First-principles data

ZnGeTe2 in P4/mmm | PET-OMAD-S (machine-learned potential) | stiffness matrix element C44: 24.23 GPa | Hill-averaged Poisson ratio: 0.272 | polycrystalline P-wave velocity: 3.833 km s⁻¹ | isotropic aggregate V_S: 2.144 km s⁻¹ | Debye characteristic temperature from elastic data: 246.4 K
PdBa2Te in R-3m | LDA | Debye characteristic temperature from elastic data: 165.6 K
WBa2O5 in Pnma, +0.5% biaxial strain in the (001) plane | PBEsol | calculated band-gap energy: 2.8 eV [measured: unstrained WBa2O5 (Pnma): band gap = 3.9 eV (powder, UV-vis diffuse reflectance)]
Ag3AsS4 in Pmn21, +4.5% shear strain between [100] and [010] | HSE06 | calculated min. direct gap: 1.699 eV | directional harmonic mean hole mass ⟨1/m_h*⟩⁻¹: 0.975 m₀ | energy relative to the unstrained structure: 1.926 meV per atom | tangential stress: 0.597 GPa